{"compound": "BaTiMnSb2O", "space_group": "Pmmm, #47", "method": "GGA-PBEsol", "remark": "without LO-TO splitting", "top zone-centre optical mode [cm⁻¹]": 453}
{"compound": "β-WSi2", "method": "DFT-LDA", "remark": "without LO-TO splitting", "top zone-centre optical mode [cm⁻¹]": 424, "observed": "WSi2 (I4/mmm): highest zone-centre phonon = 450 cm⁻¹ (film, Raman scattering)"}
{"compound": "MgSc2Pd3", "space_group": "P4/mmm, #123", "system": "P = 5 GPa", "method": "MACE-MPA-0 (machine-learned potential)", "remark": "without LO-TO splitting", "top zone-centre optical mode [cm⁻¹]": 291}
{"compound": "CuZn2Ga", "space_group": "P63/mmc, #194", "method": "PET-OMat-S (machine-learned potential)", "remark": "without LO-TO splitting", "top zone-centre optical mode [cm⁻¹]": 210}
{"compound": "Cu3NbSe3Te", "space_group": "R3m, #160", "method": "GGA-PBEsol", "remark": "without LO-TO splitting", "top zone-centre optical mode [cm⁻¹]": 312}
{"compound": "A15 V3Ir", "space_group": "Pm-3n, #223", "method": "SevenNet-0 (machine-learned potential)", "remark": "without LO-TO splitting", "top zone-centre optical mode [cm⁻¹]": 185}
{"compound": "Hg4Se3Te", "space_group": "R3m, #160", "method": "PET-OMat-S (machine-learned potential)", "remark": "without LO-TO splitting", "top zone-centre optical mode [cm⁻¹]": 159}
{"compound": "HfAg5", "space_group": "P4/mmm, #123", "system": "ε_biax = -1% in the (001) plane", "method": "GGA-PBEsol", "remark": "without LO-TO splitting", "top zone-centre optical mode [cm⁻¹]": 174}
{"compound": "Li2ZrF6", "space_group": "P-31m", "method": "r²SCAN", "remark": "without LO-TO splitting", "top zone-centre optical mode [cm⁻¹]": 579}
{"compound": "Ba2SnGe", "space_group": "Amm2, #38", "method": "HSEsol", "remark": "without LO-TO splitting", "top zone-centre optical mode [cm⁻¹]": 172}
{"compound": "BaMgYWO6", "space_group": "Cm, #8", "method": "HSE", "remark": "without LO-TO splitting", "top zone-centre optical mode [cm⁻¹]": 798}
{"compound": "ZrNiAgAl", "space_group": "P-6m2, #187", "method": "SevenNet-0 (machine-learned potential)", "remark": "without LO-TO splitting", "top zone-centre optical mode [cm⁻¹]": 298}
{"compound": "Cs2Li2SeTe", "space_group": "P4mm", "method": "GGA-PBEsol", "remark": "without LO-TO splitting", "top zone-centre optical mode [cm⁻¹]": 328}
{"compound": "InSb", "space_group": "Cmcm", "system": "+1.2% biaxial strain in the (010) plane", "method": "GGA-PBEsol", "remark": "doubtful: it relaxed to a cell whose proportions differ from the given one's by over 8%; without LO-TO splitting", "top zone-centre optical mode [cm⁻¹]": 135, "observed": "unstrained InSb (F-43m): highest zone-centre phonon = 179.5 cm⁻¹ (300 K, THz-TDS and far-FTIR reflectivity)"}
{"compound": "Ba2MnTeO6", "space_group": "Fm-3m, #225", "system": "under biaxial strain of +1.5% in the (001) plane, other dimensions fixed", "method": "HSE", "remark": "not the ground state; without LO-TO splitting", "top zone-centre optical mode [cm⁻¹]": 696}
{"compound": "sudovikovite (PtSe2)", "method": "r²SCAN+rVV10", "remark": "without LO-TO splitting", "top zone-centre optical mode [cm⁻¹]": 228}